Computed values

Si$_{5}$Sn (space group No. 119) was studied in PET-MAD-S 1.6 (machine-learned potential), where its elastic stiffness coefficient c$_{44}$ equals 57.07 GPa, its Poisson's ratio (Hill) equals 0.253, its Vickers hardness (empirical model) equals 6.891 GPa, its longitudinal sound velocity v$_{l}$ (polycrystalline) equals 6.554 km s⁻¹, its v$_{t}$ (polycrystal) equals 3.769 km s⁻¹ and its Θ$_{D}$ (elastic) equals 442.6 K.
NiAg (space group P-6m2) was studied in MACE-MPA-0 (machine-learned potential), where its elastic stiffness coefficient c$_{44}$ equals 32.80 GPa, its Poisson's ratio (Hill) equals 0.337, its longitudinal sound velocity v$_{l}$ (polycrystalline) equals 4.346 km s⁻¹, its v$_{t}$ (polycrystal) equals 2.157 km s⁻¹ and its Θ$_{D}$ (elastic) equals 295.0 K.
B2 HfRu was studied in r2SCAN+rVV10, where its elastic stiffness coefficient c$_{44}$ equals 90.33 GPa, its Poisson's ratio (Hill) equals 0.279, its longitudinal sound velocity v$_{l}$ (polycrystalline) equals 5.124 km s⁻¹, its v$_{t}$ (polycrystal) equals 2.836 km s⁻¹ and its Θ$_{D}$ (elastic) equals 368.3 K.
Within PBE, Co$_{3}$IrSi$_{4}$ (space group No. 146) (remark: doubtful) is found to have an elastic stiffness coefficient c$_{44}$ of 95.64 GPa, a Poisson's ratio (Hill) of 0.311, a longitudinal sound velocity v$_{l}$ (polycrystalline) of 6.433 km s⁻¹, a v$_{t}$ (polycrystal) of 3.368 km s⁻¹ and a Θ$_{D}$ (elastic) of 495.0 K.
Within rigid-ion Morse (force field), rutile O$_{2}$Sn (space group No. 136) (Pnnm starting model) is found to have an elastic stiffness coefficient c$_{44}$ of 125.5 GPa and an energy relative to the rutile phase of 0.000 meV atom⁻¹. As measured, it has a C44 of 103.7 GPa (single crystal).
Ba2PbNbO6 (space group P4/mmm) was studied in MACE-MPA-0 (machine-learned potential), where its elastic stiffness coefficient c$_{44}$ equals 42.85 GPa, its Poisson's ratio (Hill) equals 0.298, its longitudinal sound velocity v$_{l}$ (polycrystalline) equals 5.193 km s⁻¹, its v$_{t}$ (polycrystal) equals 2.787 km s⁻¹ and its Θ$_{D}$ (elastic) equals 365.2 K.
Within LDA, Cd$_{4}$CsP$_{3}$ (space group No. 166) is found to have an elastic stiffness coefficient c$_{44}$ of 27.47 GPa, a Poisson's ratio (Hill) of 0.299, a longitudinal sound velocity v$_{l}$ (polycrystalline) of 3.977 km s⁻¹, a v$_{t}$ (polycrystal) of 2.131 km s⁻¹ and a Θ$_{D}$ (elastic) of 245.4 K.
Cu$_{2}$NbSi$_{4}$Y (space group No. 99) was studied in PET-MAD-S 1.6 (machine-learned potential), where its elastic stiffness coefficient c$_{44}$ equals 103.7 GPa.
FeMnNi$_{6}$ (space group No. 123) was studied in PET-OMat-S (machine-learned potential), where its elastic stiffness coefficient c$_{44}$ equals 134.3 GPa.
Within PBEsol, wurtzite AsIn (remark: doubtful) is found to have an elastic stiffness coefficient c$_{44}$ of 20.61 GPa, a Poisson's ratio (Hill) of 0.310, a Vickers hardness (empirical model) of 3.628 GPa, a longitudinal sound velocity v$_{l}$ (polycrystalline) of 3.955 km s⁻¹, a v$_{t}$ (polycrystal) of 2.074 km s⁻¹ and a Θ$_{D}$ (elastic) of 226.9 K. Experiment gives AsIn (F-43m) a Poisson's ratio of 0.3, a Knoop hardness of 4.22 GPa, a longitudinal speed of sound of 4.28 km/s and a transverse speed of sound of 2.35 km/s. Experiment gives AsIn (sphalerite, F-43m) a Debye temperature of 249 K (0 K).
Within PET-OMat-S+D3(BJ) (machine-learned potential), Si6GeSn5 (space group P3m1) is found to have an elastic stiffness coefficient c$_{44}$ of 28.07 GPa, a Poisson's ratio (Hill) of 0.208, a Vickers hardness (empirical model) of 5.188 GPa, a longitudinal sound velocity v$_{l}$ (polycrystalline) of 4.601 km s⁻¹, a v$_{t}$ (polycrystal) of 2.793 km s⁻¹ and a Θ$_{D}$ (elastic) of 309.2 K.
Co$_{2}$FePd$_{4}$ (space group No. 166) was studied in EAM (force field), where its elastic stiffness coefficient c$_{44}$ equals 52.21 GPa.
PbSi$_{14}$Sn (space group No. 111) was studied in PET-OMat-S (machine-learned potential), where its elastic stiffness coefficient c$_{44}$ equals 58.18 GPa.
Within MACE-MPA-0 (machine-learned potential), TaCoCr (space group P3m1) is found to have an elastic stiffness coefficient c$_{44}$ of 61.27 GPa, a Poisson's ratio (Hill) of 0.360, a longitudinal sound velocity v$_{l}$ (polycrystalline) of 4.756 km s⁻¹, a v$_{t}$ (polycrystal) of 2.226 km s⁻¹ and a Θ$_{D}$ (elastic) of 312.3 K.
Cr2Ga (space group I4/mmm) was studied in SevenNet-l3i5 (machine-learned potential), where its elastic stiffness coefficient c$_{44}$ equals 61.00 GPa, its Poisson's ratio (Hill) equals 0.390, its longitudinal sound velocity v$_{l}$ (polycrystalline) equals 5.306 km s⁻¹, its v$_{t}$ (polycrystal) equals 2.256 km s⁻¹ and its Θ$_{D}$ (elastic) equals 326.1 K.
Mg2AsCl (space group R3m) was studied in PBE+D3(BJ) (remark: doubtful), where its elastic stiffness coefficient c$_{44}$ equals 11.16 GPa and its Poisson's ratio (Hill) equals 0.391.
In2GaAlAs4 (space group P3m1) was studied in PBE, where its elastic stiffness coefficient c$_{44}$ equals 24.96 GPa.
Within MACE-MPA-0 (machine-learned potential), Pb$_{7}$S$_{2}$Se$_{5}$ (space group No. 166) is found to have an elastic stiffness coefficient c$_{44}$ of 32.40 GPa.
Be$_{2}$CaN$_{2}$ (space group No. 164) was studied in PET-MAD-S 1.6 (machine-learned potential), where its elastic stiffness coefficient c$_{44}$ equals 157.1 GPa, its Poisson's ratio (Hill) equals 0.152, its longitudinal sound velocity v$_{l}$ (polycrystalline) equals 10.55 km s⁻¹, its v$_{t}$ (polycrystal) equals 6.763 km s⁻¹ and its Θ$_{D}$ (elastic) equals 1059 K.
wurtzite MgTe (space group P63mc) was studied in PET-MAD-S 1.6+D3(BJ) (machine-learned potential), where its elastic stiffness coefficient c$_{44}$ equals 10.55 GPa, its Poisson's ratio (Hill) equals 0.345, its longitudinal sound velocity v$_{l}$ (polycrystalline) equals 3.713 km s⁻¹, its v$_{t}$ (polycrystal) equals 1.805 km s⁻¹ and its Θ$_{D}$ (elastic) equals 187.9 K.
MoO$_{6}$Te (space group No. 99) was studied in SevenNet-0 (machine-learned potential), where its elastic stiffness coefficient c$_{44}$ equals 52.00 GPa, its Poisson's ratio (Hill) equals 0.248, its longitudinal sound velocity v$_{l}$ (polycrystalline) equals 7.546 km s⁻¹, its v$_{t}$ (polycrystal) equals 4.368 km s⁻¹ and its Θ$_{D}$ (elastic) equals 596.4 K.
Within LDA, Cu (space group No. 225) is found to have an elastic stiffness coefficient c$_{44}$ of 110.5 GPa, a Poisson's ratio (Hill) of 0.343, a longitudinal sound velocity v$_{l}$ (polycrystalline) of 5.493 km s⁻¹, a v$_{t}$ (polycrystal) of 2.688 km s⁻¹ and a Θ$_{D}$ (elastic) of 406.4 K. Experimentally, it has a C44 of 75.8 GPa (fcc, single crystal, 298 K), a Poisson's ratio of 0.34 (fcc, 298 K), a longitudinal speed of sound of 4.7 km/s (polycrystal, 293 K), a transverse speed of sound of 2325 m/s (fcc) and a Debye temperature of 315 K (3-layer polytype, calorimetric, Debye curve fitted where Cm = half of 3R).
Al$_{2}$GaInSb$_{4}$ (space group No. 111) was studied in MACE-MPA-0+D3(BJ) (machine-learned potential), where its elastic stiffness coefficient c$_{44}$ equals 32.00 GPa.
TiAgPt2 (space group P4/mmm) was studied in EAM (force field), where its elastic stiffness coefficient c$_{44}$ equals 65.27 GPa, its Poisson's ratio (Hill) equals 0.388, its longitudinal sound velocity v$_{l}$ (polycrystalline) equals 4.102 km s⁻¹, its v$_{t}$ (polycrystal) equals 1.757 km s⁻¹ and its Θ$_{D}$ (elastic) equals 235.9 K.